Simulation summary

r2SCAN run on Lu₅CN₄ (No. 87) finished: G-modulus = 132 GPa, Young's modulus E = 317 GPa
r2SCAN run on tantalum molybdenum nitride (Ta₂MoN₃) (No. 189) finished: crystallographic density Dx = 13.10 g/cm^3, decomposition energy ΔEd (compound minus competing phases) = 66 meV/atom, cohesive energy per atom = 7.01 eV per atom, Fermi-level density of states = 0.47 per eV per atom
r2SCAN+U with independent particles and r2SCAN+U's gap, at long wavelengths run on iron chromium oxide (FeCrO₃) (No. 161) finished: long-wavelength birefringence in the independent-particle approximation = 0.045, independent-particle refractive index in the long-wavelength limit = 2.48
r2SCAN run on PtGe2P2 (P21/c) finished: G-modulus = 76 GPa, Young's modulus E = 190 GPa
r2SCAN+U run on Pt2TiO6 (Pmn21), (010) surface finished: ionization potential = 6.57 eV
r2SCAN+rVV10 run on bismuth copper selenium oxide (No. 129) finished: G-modulus = 37 GPa, Young's modulus E = 97 GPa [experimental value: Young's modulus 76.5 GPa (298 K)]
r2SCAN run on gadolinium oxytelluride (No. 139) finished: magnetization M = 0.00 μB/atom
r2SCAN+rVV10, without spin-orbit coupling, over all directions run on Zn₂InOF₅ (No. 31) finished: conduction-band effective mass = 0.40 m0
linear response in r2SCAN run on scandium molybdenum carbide (ScMoC₂) (No. 194) finished: λ = 2.71
r2SCAN's bands fitted to HSE06's (with spin-orbit coupling) run on Ga2Te5 (P21/c) finished: band gap used in the calculation (HSE06 with spin-orbit coupling) = 1.19 eV
a photodiode's simulation (drift-diffusion, with HSE06's gap and AMSET on r2SCAN's bands) run on Cd₄SeS₃ (No. 115), wavelength: 405, thickness: 500, diameter: 20, bias: 1.2, gap: HSE06, bands: semilocal finished: photodiode f_3dB = 34.90 GHz, photodiode quantum efficiency (QE) at 405 nm = 99 %, efficiency-bandwidth product = 34.56 GHz, saturation photocurrent density = 5777.7 A/cm²
r2SCAN, at 300 K with vibrations run on zircon-type yttrium orthoarsenate finished: equilibrium volume at 300 K (r2SCAN + phonons) = 13.20 Å³ per atom [experimental value: volume 12.40 Å³/atom (diffraction)]
r2SCAN run on intermetallic RbAg₃Au₂ (No. 65) finished: formation energy from the elements = -0.11 eV per atom
r2SCAN+rVV10 run on indium aluminum phosphide (InAlP₂) (No. 115) finished: crystallographic density Dx = 3.71 g/cm^3, decomposition energy ΔEd (compound minus competing phases) = 16 meV/atom, cohesive energy per atom = 3.90 eV per atom
r2SCAN run on tin antimonide (Sn₃Sb₄) (No. 166) finished: rms group velocity of electrons at the Fermi energy = 8.11 10⁵ m/s, Drude plasma frequency for E ∥ a = 4.39 eV, plasma energy along the b direction = 4.39 eV, c-axis plasma frequency = 4.65 eV
r2SCAN run on intermetallic LaIr₂Sn₂ (No. 129) finished: magnetization M = 0.00 μB/atom
r2SCAN run on Be₂Mn₂Al₃Rh₅Se₁₆ (No. 10), (101) surface plane finished: γ_surf = 0.70 J m⁻²
B3LYP run on quartz-type germanium oxide finished: static εr = 5.6 [experimental value: GeO2 (P42/mnm): static permittivity 14.5 (single crystal, in the basal plane, infrared reflectance)]
r2SCAN+rVV10 run on thulium(II) telluride (No. 225) finished: G-modulus = 25 GPa, Young's modulus E = 68 GPa
PBEsol run on tantalum copper carbide (Ta₂CuC) (No. 194) finished: V/N = 13.5 Å³ per atom
r2SCANh run on PbTiO3 (P63mc) finished: calculated direct band gap = 3.40 eV, calculated energy gap including spin-orbit interaction = 3.23 eV, crystallographic density Dx = 7.81 g/cm^3, decomposition energy ΔEd (compound minus competing phases) = 44 meV/atom [experimental value: PbTiO3 (P4mm): density 7.9 g/cm³ (single crystal)]
r2SCAN run on GaAlGeSiAs2 (P3m1) finished: calculated band gap = 1.30 eV
HSE06 run on half-Heusler ZrNiGe (No. 216) finished: calculated band gap = 0.82 eV
r2SCAN, for the best-conducting or the mean polarisation run on potassium barium nitride (K₃Ba₂N) (No. 164) finished: first plasmon energy Ep (best-conducting or mean polarisation) = 2.01 eV
rev-vdW-DF2 run on BaBOF₃ (No. 14) finished: V/N = 13.0 Å³ per atom [experimental value: volume 12.93 Å³/atom (296 K, diffraction)]
r2SCAN+rVV10 run on disilicon tritelluride (No. 1), temperature: 300 finished: largest eigenvalue of κ_lat (r2SCAN, phonon BTE, T = 300 K) = 1.10 W/m·K, κL (avg., isotopically pure, 300 K, r2SCAN-BTE) = 0.82 W/m·K, four-phonon scattering rate of heat-carrying phonons normalized to their total rate at 300 K (Boltzmann equation, r2SCAN functional) = 16.9 %, phonon mean free path at 50% cumulative lattice thermal conductivity at 300 K (BTE, r2SCAN) = 34.4 nm, lattice thermal conductivity along the a axis at 300 K from the Boltzmann transport equation with r2SCAN = 1.10 W/m·K, b-axis lattice thermal conductivity at 300 K from the Boltzmann transport equation with r2SCAN = 0.49 W/m·K
r2SCAN+rVV10 run on AgBi8Cu7O8Se2S6 (C2) finished: formation energy from the elements = -0.78 eV per atom
r2SCAN+rVV10 run on magnesium aluminum telluride (MgAl₂Te₄) (No. 121), (103) surface plane finished: γ_surf = 0.50 J m⁻²
HSEsol run on magnesium mercury sulfide (MgHgS₂) (No. 166) finished: formation energy from the elements = -0.86 eV per atom
r2SCAN run on technetium beryllium silicide (Tc₅BeSi₂) (No. 140), (210) surface plane finished: work function = 4.72 eV
strained cells' levels (r2SCAN, without spin-orbit coupling) run on Ag₂HgGeS₄ (No. 121), temperature: 900, bands: hse06, carriers: holes, doping: 19 finished: hole deformation potential = 2.8 eV
HSE06 run on GeSi3C4 (Pmn21) finished: calculated band gap = 3.22 eV